First-principles data

HSE predicts that NaLiZnTe2 (P3m1) has a calculated energy gap of 1.82 eV. r²SCAN gives Sr5Bi3O (I4/mcm) a net magnetic moment μ of 0.00 Bohr magnetons per atom. r²SCAN+U predicts that BaFeF4 (Cmc2_1) has a D_calc of 4.88 g/cm3 and a formation energy ΔEcp relative to the most competing phases of -4 meV atom⁻¹. When it is measured, the density is 4.74 g/cm³. r²SCAN gives the (102) ErCuAs2 surface (P4/nmm) a ΔE_H* (r2SCAN) of -0.33 eV, a ΔE_Cl* (r2SCAN) of -2.49 eV and an E_ads(H) − E_ads(Cl) (r2SCAN) of 2.16 eV. DD-RSH-CAM predicts that Pb3(PO4)2 (C2/c) has a calculated fundamental gap at the DD-RSH-CAM level of 6.17 eV. HSE gives Ti2SnO6 (P42/mnm) a calculated energy gap of 3.27 eV. r²SCAN gives CrMnB3 (Cmcm) (remark: the magnetic order is undecided) a net magnetic moment μ of 0.00 Bohr magnetons per atom. r²SCAN predicts that FeNbO4 (I4_1md) has a D_calc of 5.31 g/cm3, a formation energy ΔEcp relative to the most competing phases of 32 meV atom⁻¹ and a cohesion energy of 6.10 eV/atom. derived from HSE06, and from the study of self-trapping (r²SCAN, with the carrier's self-interaction removed), with any spin-orbit correction gives Ba2TiSi2O8 (P4bm) a calculated self-trapped electron level above the VBM (any SOC correction included in the gap) of 3.46 eV. r²SCAN gives Sc2Ni6Ge (C2/m) an enthalpy of formation of -0.44 eV/atom. r²SCAN gives the (130) HfZr4TiSi4 surface (P4/m) a surface formation energy of 2.12 J/m^2. r²SCAN+rVV10 gives Y2Rh3Sn5 (Cmc2_1) a volume per atom of 20.8 Å³ per atom. As measured, it has a volume of 20.57 Å³/atom (diffraction). r²SCAN+U gives an interstitial fluorine atom in Ba2Fe6O11 (Pnnm) a binding energy for single-F insertion of 2.00 eV, a ΔV_rel(F_i) of -0.2 Å^3 and a net spin moment change of the simulation cell after inserting one fluorine atom of 1 μB. r²SCAN predicts that Pt7Sn8OsS8 (P1) has a bulk modulus B0 of 123 GPa. r²SCAN+rVV10 gives Cu2PSe3 (P21/c) a bulk modulus B0 of 33 GPa. r²SCAN gives C-type Lu2O3 (non-spin-polarized) an enthalpy of formation of -3.86 eV/atom. Experiment gives Lu2O3 (Ia-3) a formation enthalpy of -1878.2 kJ/mol (298.15 K). r²SCAN predicts that Tb18DyOs35Si36 (C2) (remark: 4f moments left out) has a net magnetic moment μ of 0.00 Bohr magnetons per atom. r²SCAN predicts that Fe2Pd3 (Cmcm) has a G of 43 GPa and a Young modulus of 120 GPa. r²SCAN predicts that the (210) Ho3AlN surface (Pm-3m) has an electron work function of 3.23 eV. r²SCAN predicts that CaSm2FeS5 (I4/mcm) has an enthalpy of formation of -1.87 eV/atom. the study of a defect (r²SCAN+rVV10, against HSE06's band edges) gives interstitial Ag in BiIn3S4 (Cc) an energy of formation of the defect with the Fermi energy at the gap centre, in the growth limit that favours it of 0.27 eV and a ΔEf of the interstitial (EF at mid-gap, μ of the pure element) of 0.22 eV. r²SCAN gives the (10-17) PtAg6 surface (R-3m) an electron work function of 4.48 eV. r²SCAN+rVV10, averaged at 300 K predicts that CuZn2InSe4 (I-42m) has an avg. mh* of 0.78 m0. r²SCAN, against HSE06's band edges gives interstitial O in Ba2Y2O5 (C2/m) an acceptor ionization energy of 1.97 eV and an energy separation between the deepest defect level and the nearest band edge of 2.02 eV.